Nb5Mn intermetallic [P4/mmm, #123], +2% [100] uniaxial strain, lateral dimensions fixed by PBEsol -> average DOS within approximately ±0.2 eV of the Fermi level 0.971 states/eV per atom, E_strain 5.347 meV per atom, uniaxial stress σ (positive in tension) 5.606 GPa
AgAlO2 [Pna21], -1% biaxial strain in the (001) plane by PBEsol -> median energy of optical transitions 7.204 eV, E_strain 1.371 meV per atom, mean biaxial stress (tension positive) -1.548 GPa
CsPbBr3 [R-3c] by PBEsol -> ΔE_f -1.4 eV per atom
ordered W0.5Mo0.5 [Fd-3m, #227] by rev-vdW-DF2 -> average DOS within approximately ±0.2 eV of the Fermi level 0.548 states/eV per atom, modulus of rigidity (Hill average) 137.4 GPa, modulus of elasticity (Hill average) 355.9 GPa, elastic constant C11 504.5 GPa, elastic constant C12 181.9 GPa, elastic constant C44 123.4 GPa
Co10CuPd [P-6m2] by MACE-MPA-0 (machine-learned potential) -> mean atomic volume 11 Å³/atom
Mo2Ir3Co3 [Pm] by PBEsol+DMFT -> largest long-lived d-shell local moment in the paramagnetic state 0.473 μB, maximum equal-time d-shell moment 1.767 μB, mass enhancement m*/m 1.461
Ba2TiSTe2Se [Immm, #71] by r2SCAN -> calculated density 5.310 g/cm^3, average nearest-neighbor distance 2.832 angstrom, lattice parameter a 4.848 angstrom, unit-cell parameter b 5.088 angstrom, unit-cell parameter c 17.46 angstrom, average Ti-site bond length (6 nearest neighbors) 2.612 angstrom
YScN2 (yttrium scandium nitride) [C2/m, #12] by LDA -> mean atomic volume 13 Å³/atom
In2Ga4TeS3Se2 [Cm, #8] by PBEsol+D3(BJ) -> calculated minimum direct band gap 1.194 eV
Ga4Al3PAs6 [R3m] by TASK -> calculated minimum direct band gap 1.944 eV
Zn6MnO8 (zinc manganese oxide) [Fm-3m, #225] by vdW-DF2 (remark: doubtful: it includes the strain energy of another functional's geometry) -> ΔE_f -1.6 eV per atom
Co7LiCu4 intermetallic [Pmm2, #25] by HSE06 -> calculated band gap 0.0 eV
CH7P7O4 [Pc, #7], ε_biax = +2% in the (100) plane, all other strains zero by r2SCAN+D3(BJ) (remark: doubtful) -> reciprocal of the direction-averaged inverse hole effective mass 1.523 m_0
LaGe (lanthanum monogermanide) [P63/mmc, #194], initial structure: NiAs type by PBEsol -> mean atomic volume 29 Å³/atom; vs measured: LaGe (Cmcm): volume 26.46 Å³/atom (diffraction)
SnZnSe2 (tin zinc selenide), 2D slab, in-plane strain: +3.6%, biaxial by HSE06@PBE (remark: doubtful) -> EA 4.5 eV
B2 TiRu [Pm-3m, #221], uniaxially strained by -1% along [111] by r2SCAN -> mean atomic volume 14 Å³/atom; vs measured: unstrained TiRu (Pm-3m): volume 14.47 Å³/atom (diffraction)